Calculated properties

Compound  Space group  Case  Functional  Remark  Result  experimental value
AuYSe2  R-3m  at the lattice parameters of YAuS2  LDA  -  calculated minimum vertical band gap 2.100 eV  -
SnPdLuLi  F-43m  at the lattice parameters of LiLuNiSn  HSE06  -  calculated minimum vertical band gap 1.255 eV  -
Sr2Ta2O7  Cmcm  +1.12% shear strain between [100] and [001]  HSE06  -  calculated minimum vertical band gap 4.420 eV  unstrained Sr2Ta2O7 (Cmcm): band gap 4.6 eV (powder)
Sn2GeSiO8  C2/m  -  BEEF-vdW  -  calculated minimum vertical band gap 1.147 eV  -
Zn2Cd2MgO5  R3m  biaxially strained by +1% in the (10-10) plane  HISS  -  calculated minimum vertical band gap 2.583 eV; energy relative to the unstrained structure 1.552 meV atom⁻¹; average in-plane stress (tensile positive) 1.878 GPa  -
LuFrO2  P63/mmc  -  LDA  -  calculated minimum vertical band gap 2.675 eV  -
dipotassium diselenide (KSe)  Cmce  -  r2SCAN  -  calculated minimum vertical band gap 1.952 eV  -
Li2PbGeS3Se  Cm  -2% biaxial strain in the (010) plane  HISS  -  calculated minimum vertical band gap 3.153 eV  -
Cd3Mg3SeTe5  P3m1  -  HSE06  -  calculated minimum vertical band gap 2.051 eV  -
Zn2MgAs2  P-3m1  at the lattice parameters of MgZn2P2  PBEsol  doubtful: the gap is so narrow that the bands may be crossed or inverted  calculated minimum vertical band gap 1.105 eV  -
Ca2K2AsP  P-4m2  -  HSE06  -  calculated minimum vertical band gap 2.069 eV  -
Hg4Zn2S3Se3  P3m1  -  HSE06  -  calculated minimum vertical band gap 0.439 eV  -
PtAgRbF6  P312  -  r2SCAN-L  -  calculated minimum vertical band gap 2.190 eV  -
BaPbSe2  R-3m  -  HSE06  -  calculated minimum vertical band gap 2.267 eV  -
RhTiAs  F-43m  +2% strain applied along the [111] axis  B1WC  -  calculated minimum vertical band gap 2.505 eV  -
LaSrNaBr6  P3  -  HSE06  -  calculated minimum vertical band gap 5.191 eV; G_VRH 14.00 GPa; Young's modulus E in the Hill approximation 36.52 GPa; C11 46.05 GPa; C12 20.41 GPa; C13 25.42 GPa  -
SrTe  P63/mmc  -  LDA  -  calculated minimum vertical band gap 1.990 eV  SrTe (Fm-3m): smallest direct gap 3.6 eV (optical spectroscopy)
magnesium selenide (MgSe)  R3m  uniaxially strained by +1.6% along [1-100], zero transverse strain  PBEsol  -  calculated minimum vertical band gap 2.425 eV  unstrained MgSe (zincblende, F-43m): band gap 4.0 eV
TlK2CsCl4  P2/m  (001) biaxial strain, ε∥ = +2.4%, ε⊥ = 0  PBEsol  -  calculated minimum vertical band gap 4.060 eV  -
Rb2TaSBr5  I4mm  -  TASK  -  calculated minimum vertical band gap 2.653 eV  -
AgTlS  Pnma  -  HSE06  -  calculated minimum vertical band gap 1.097 eV  -
lithium indium telluride (LiInTe2)  P-3m1  -0.75% strain applied along the [11-20] axis  HSE06  -  calculated minimum vertical band gap 1.484 eV; energy relative to the unstrained structure 0.260 meV atom⁻¹; uniaxial stress (tension positive) -0.416 GPa  unstrained LiInTe2 (chalcopyrite, I-42d): band gap 1.46 eV
magnesium telluride (MgTe)  R3m  biaxially strained by -0.5% in the (0001) plane  HSE06  -  calculated minimum vertical band gap 3.305 eV  unstrained MgTe (F-43m): band gap 3.5 eV (quoted in the Experimental column of Table 1)
Zr2HfO6  P-31m  -  HSE06  -  calculated minimum vertical band gap 5.269 eV  -
Lu2BaO4  Fd-3m  at the lattice parameters of BaY2O4  HSE06  -  calculated minimum vertical band gap 4.765 eV  -
CsAuMgTe2  Cmme  +1.5% biaxial strain in the (010) plane  RS-DDH  -  calculated minimum vertical band gap 3.708 eV  -
AlIn5As6  P-4m2  at the lattice parameters of In5AlP6  optB86b-vdW  -  calculated minimum vertical band gap 0.422 eV  -
gahnite (zinc aluminate)  -  (110) biaxial strain, ε∥ = -3%, ε⊥ = 0  PBEsol  -  calculated minimum vertical band gap 4.302 eV  -
Pb2CdI6  P-31m  at 1.5 GPa  rVV10  -  calculated minimum vertical band gap 2.239 eV  -
Bi2Sr2Ba  P-3m1  -  HSE06  doubtful: two programs disagree under PBEsol  calculated minimum vertical band gap 1.342 eV  -
BiN2F5  Immm  applied [010]–[100] shear of +1.2%  HSEsol  -  calculated minimum vertical band gap 4.585 eV  -
InZn2NO2  Cmc21  -  HSE06  -  calculated minimum vertical band gap 1.679 eV  -